Simulation summary

[r2SCAN] TiO2 in P3221: CBM effective mass = 1.23 m_e [measured: TiO2 (anatase, I41/amd): electron mass = 1 m_e (single crystal)]
[LDA] Ga3AlAs4 in Amm2, at 8 GPa: CBM effective mass = 0.24 m_e
[PBEsol] rock-salt silver chloride: CBM effective mass = 0.25 m_e [measured: electron mass = 0.3988 m_e (cyclotron resonance)]
[r2SCAN] elpasolite Rb2KScF6 in Fm-3m: CBM effective mass = 0.53 m_e
[r2SCAN+D4] Cu₂Ba₄O₃S₃ in #8 (remark: doubtful: the gap is so narrow that the bands may be inverted): CBM effective mass = 0.37 m_e
[r2SCAN] LaYO₃ (lanthanum yttrium oxide) in #12, -3% biaxial strain in the (001) plane: CBM effective mass = 1.33 m_e
[PBE+D3] InGa3S4 in P3m1: CBM effective mass = 0.18 m_e
[PBE] NbBiSr₂O₆ in #25, at 4 GPa: CBM effective mass = 1.58 m_e
[optB88-vdW] WMoS2Se2 in P3m1, -3.6% biaxial strain in the (0001) plane (remark: doubtful: the gap is so narrow that the bands may be inverted): CBM effective mass = 0.65 m_e
[PBE] Ge₂SSe, 2D form, +1% biaxial strain in its plane (remark: doubtful): CBM effective mass = 0.20 m_e
[PBEsol] α-aluminum fluoride in #167: CBM effective mass = 0.54 m_e
[PBEsol] ZrCdAu₆Se₆ in #146, at 2 GPa: CBM effective mass = 0.13 m_e
[r2SCAN] GeBi3InSe7 in P3m1 (remark: doubtful): CBM effective mass = 0.18 m_e
[RPBE] TiBi₂MgO₆ in #146, +1.6% biaxial strain in the (0001) plane, other dimensions held: CBM effective mass = 1.01 m_e
[PBEsol] ScCu2InO4 in P-3m1: CBM effective mass = 0.49 m_e
[revTPSS] Sn2GeSiO8 in Imm2: CBM effective mass = 0.22 m_e
[r2SCAN+D3(BJ)] ZnK₂H₂Br₂ in #123: CBM effective mass = 0.53 m_e
[PBE] In₂AgKS₄ in #82: CBM effective mass = 0.18 m_e
[r2SCAN] SnS (tin monosulfide), 2D form, +0.75% biaxial strain in its plane (remark: doubtful: it relaxed to a cell whose proportions differ from the given one's by over 8%): CBM effective mass = 0.28 m_e
[GFN1-xTB (tight binding)] PbSi₅C₆ in #156: CBM effective mass = 0.75 m_e
[PBEsol] AlIn₂P₃ in #156: CBM effective mass = 0.10 m_e
[PBEsol] MgSnSi2O7 in C2: CBM effective mass = 0.44 m_e
[PBE] PbGeSSe in Pmn21: CBM effective mass = 0.15 m_e
[PBE] B₃N₂P in #44, +1.6% uniaxial strain along [100]: CBM effective mass = 0.33 m_e